DFT results

Compound & Space group & System & Functional & Result & experiment \\
\hline
hexagonal Li$_{3}$Sb & - & (0001)-plane biaxial strain: +1.2% & PBEsol & static permittivity 12.7 & - \\
In$_{2}$Al$_{3}$As$_{3}$Sb$_{2}$ & Imm2 & - & r²SCAN & hole mass (harmonic mean over directions) 0.172 m_e & - \\
Rh$_{3}$In$_{4}$ & R$\bar{3}$m & - & PET-OMat-S (machine-learned potential) & volume 18.9 Å³/atom & - \\
CrMnAs2 & Pmn21 & +1% biaxial strain in the (100) plane, other dimensions held & PBEsol+DMFT & largest lasting moment of a d shell in the paramagnet 1.888 μB; largest instantaneous moment of a d shell 2.580 μB & - \\
CaYCu$_{2}$Sn$_{2}$ & P$\bar{3}$m1 & - & AM05 & density of states within about 0.2 eV of the Fermi level 0.430 states/eV per atom & - \\
TiMoCo$_{3}$Ga$_{3}$ & P$\bar{4}$m2 & - & PBEsol & energy of formation -0.22 eV/atom & - \\
Cs$_{3}$Ag$_{2}$I & P4/mmm & uniaxial strain ε = +1.5% along [100] & HSE06 & theoretical band gap 0.44 eV & - \\
CaIrO3-type MgSiO$_{3}$ & - & pressure: 3 GPa & PBEsol & volume 8.1 Å³/atom & MgSiO3 (Pbca) at ambient pressure: volume 10.42 Å³/atom (diffraction) \\
C$_{10}$H$_{8}$BrN$_{3}$O$_{2}$ & P2$_{1}$/m & (001)-plane biaxial strain: +1% & r²SCAN & theoretical band gap 2.57 eV & - \\
karrooite (MgTi$_{2}$O$_{5}$) & - & (010)-plane biaxial strain: -0.8% & MS2 & theoretical smallest direct gap 3.273 eV & unstrained MgTi2O5 (pseudobrookite, Cmcm): band gap 3.4 eV \\
CaSe$_{2}$ & Pna2$_{1}$ & - & PBEsol & theoretical smallest direct gap 1.252 eV & - \\
Pt$_{5}$Zn$_{3}$ & Cmmm & - & LDA & density of states within about 0.2 eV of the Fermi level 0.550 states/eV per atom & - \\
LaPbBi2 & P4/mmm & - & PBEsol & bulk modulus 57 GPa & - \\
Ni$_{6}$AlTe$_{2}$ & I4mm & uniaxial strain ε = +1.5% along [001] & MS-PBEl & density of states within about 0.2 eV of the Fermi level 0.597 states/eV per atom & - \\
ScNiBi$_{2}$ & P4/nmm & pressure: 1 GPa & mBEEF & density of states within about 0.2 eV of the Fermi level 0.570 states/eV per atom & - \\
GaNBr & C2/m & - & HSE06 & theoretical band gap 3.30 eV & - \\